DFT results

r2SCAN+rVV10 run on rhombohedral calcium carbodiimide in R-3m finished: volume = 14.3 Å³/atom [experiment: volume 14.54 Å³/atom (diffraction)]
r2SCAN+rVV10 run on orthorhombic Y7Cu2Te2 in Imm2 finished: volume = 26.9 Å³/atom
DFT (r2SCAN) run on tetragonal YZr2N3 in I4/mmm finished: volume = 12.8 Å³/atom
hybrid DFT (HSE06) run on triclinic LaLuTa2(PO4)4(SO4)2 in P1 finished: volume = 15.6 Å³/atom
DFT (r2SCAN) run on orthorhombic La2Rh2Au in Cmmm finished: volume = 23.2 Å³/atom
r2SCAN+D4 run on monoclinic Bi3SbTe6 in P2_1/m finished: volume = 36.0 Å³/atom
DFT (r2SCAN) run on orthorhombic PtSi2 in Pnnm finished: volume = 16.0 Å³/atom
r2SCANh run on trigonal Ag17CuIn9Al9O36 in P3m1 finished: volume = 12.7 Å³/atom
DFT (r2SCAN) run on orthorhombic SrIr2O6 in Pnma finished: volume = 12.4 Å³/atom
DFT (r2SCAN) run on cubic BiRhSe in P2_13 finished: volume = 21.2 Å³/atom
DFT (r2SCAN) run on tetragonal AcAl12 in I4/mmm finished: volume = 18.1 Å³/atom
DFT (r2SCAN) run on Fe7Rh in P-6m2 finished: volume = 12.5 Å³/atom